First-principles data

[PBEsol] cubic perovskite SrCoO3, (111)-plane biaxial strain: -2%: magnetization M = 0.5 μB/atom; vs experiment: unstrained SrCoO3 (cubic perovskite, Pm-3m): saturation moment per atom = 0.5 μB
[r2SCAN] Ti2NbVSe8 (Pmmm): magnetization M = 0.1 μB/atom
[PBE] antiperovskite Mn3AlN: magnetization M = 0.6 μB/atom
[PBEsol] Ta-Co-Al compound TaCoAl2 (Fmmm, no. 69): magnetization M = 0.0 μB/atom
[PBEsol] MnFe2Ni9 (Cmmm), +1.5% biaxial strain in the (100) plane: magnetization M = 1.2 μB/atom
[LDA] TiCrO2Br2 (Pmm2, no. 25): magnetization M = 0.7 μB/atom
[WC] nickel oxide NiO, ultrathin sheet: magnetization M = 0.6 μB/atom
[PBEsol] SrFeCO2 (P4/mmm), +2.4% biaxial strain in the (100) plane: magnetization M = 0.4 μB/atom
[r2SCAN+rVV10] MnFePt2 (I-4m2), -1% uniaxial strain along [001]: magnetization M = 0.1 μB/atom
[PBE] Ni (Fm-3m): magnetization M = 0.6 μB/atom; vs experiment: saturation moment per atom = 0.6 μB (bulk)
[PBEsol] Rh-Co compound RhCo2 (P-3m1, no. 164), (0001)-plane biaxial strain: +1%: magnetization M = 1.1 μB/atom
[HSE06] NaLi2CuMoSe4 (P-42m, no. 111) (remark: not the ground state): magnetization M = 0.2 μB/atom
[r2SCAN] magnesium iron selenide MgFe3Se4 (P-4m2, no. 115), magnetic ordering: ferromagnetic: magnetization M = 1.3 μB/atom
[PBEsol] ordered MnNi2In0.5Ga0.5 (R-3m, no. 166): magnetization M = 1.0 μB/atom; vs experiment: MnNi2In0.5Ga0.5 (alloy, Fm-3m): saturation moment per atom = 1.034 μB (6 K, SQUID magnetometry)
[WC] CdCl2-type NiI2 (R-3m) (remark: not the ground state): magnetization M = 0.7 μB/atom
[PBEsol] Fe-Co-Pt-Ni compound FeCoPtNi5 (P4/mmm, no. 123), uniaxial strain ∥ [110]: +2.4%: magnetization M = 1.0 μB/atom
[LDA] cobalt iron silicide Co2FeSi (Fm-3m, no. 225): magnetization M = 1.2 μB/atom; vs experiment: saturation moment per atom = 1.5 μB (L2_1, 5 K, bulk, prepared at 1000 C)
[PW91] Co-Pt compound CoPt (Pm-3m, no. 221): magnetization M = 1.1 μB/atom; vs experiment: CoPt (L1_0, P4/mmm): saturation moment per atom = 0.95 μB (sample only partially ordered, neutron diffraction)
[PBE] iron cobalt selenide FeCo3Se8 (R-3, no. 148): magnetization M = 0.2 μB/atom
[r2SCAN+rVV10] tetragonal rutile VO2, uniaxial strain ∥ [001]: -1%: magnetization M = 0.3 μB/atom
[rev-vdW-DF2] tungsten rhenium sulfide WReS4 (P-6m2, no. 187), at p = 1 GPa: magnetization M = 0.0 μB/atom
[LDA] Pb2CuTeO6 (I4/m, no. 87), (001)-plane biaxial strain: +2%: magnetization M = 0.0 μB/atom
[PBE] Fe-Pt-Ni compound Fe2Pt3Ni3 (P4mm, no. 99), (001)-plane biaxial strain: +2%: magnetization M = 1.1 μB/atom
[revTPSS] Fe-Co-Zn compound Fe2CoZn (P4/mmm, no. 123): magnetization M = 1.7 μB/atom
[PBE] Fe2PtBC (Cmcm): magnetization M = 0.5 μB/atom
[LDA+U] lanthanum bismuth chromium oxide LaBiCr2O6 (R3, no. 146), at p = 5 GPa: magnetization M = 0.0 μB/atom
[LDA] MnFe2Ni3 (P4/mmm), -1% biaxial strain in the (001) plane: magnetization M = 1.0 μB/atom
[r2SCAN+rVV10] BiFeO2S (P4mm, no. 99) (remark: not the ground state): magnetization M = 1.0 μB/atom
[BLYP] MnFePtCo5 (Pmmm): magnetization M = 1.5 μB/atom
[r2SCAN] CsCrSiO4 (Pnma): magnetization M = 0.4 μB/atom
[r2SCAN] Mn2SbO5 (P-1): magnetization M = 0.9 μB/atom
[PBEsol] copper iron platinum fluoride CuFePt2F12 (P-1, no. 2), uniaxial strain ∥ [100]: -0.75%: magnetization M = 0.3 μB/atom